We ran DFT-PBEsol on tetragonal Ti-Au compound TiAu2 (I4/mmm, tetragonal) and found that its calculated band gap is 0.00 eV.
We ran DFT-r2SCAN on orthorhombic NiAl3 (nickel trialuminide) (Cmmm, orthorhombic) and found that its calculated band gap is 0.00 eV. Experimentally, NiAl3 (Pnma) has a band gap of 0 eV (metallic, no gap).
We ran rev-vdW-DF2 on tetragonal K2PdCl4 (potassium tetrachloropalladate(II)) (P4/mmm, tetragonal) (under biaxial strain of +1.5% in the (001) plane, other dimensions fixed) and found that its calculated band gap is 1.12 eV. In the lab, unstrained K2PdCl4 (P4/mmm) shows an optical gap of 1.83 eV (single crystal, 8 K, optical absorption).
When a sheet of NbTe2 (niobium ditelluride) is calculated with r²SCAN+rVV10, the calculated band gap is 0.00 eV.
We ran PBEsol+SOC on tetragonal TiO2 (titanium dioxide) (P42/nmc, tetragonal) and found that its calculated band gap is 2.45 eV. Experimentally, TiO2 (anatase, I41/amd) has a band gap of 3.3 eV (powder, UV-vis diffuse reflectance).
We ran DFT (LDA) on trigonal ordered W0.5Mo0.5S0.5Se1.5 (P3m1, trigonal) and found that its calculated band gap is 0.69 eV.
When WMoC (Pnc2) (+2% uniaxial strain along [100]) is calculated with DFT-PBEsol, the calculated band gap is 0.00 eV.
When monoclinic ordered In0.375Ga0.5Al0.125As (Pm, monoclinic) (constrained to the In3Ga4AlP8 lattice) is calculated with DFT-PBE, the calculated band gap is 0.57 eV.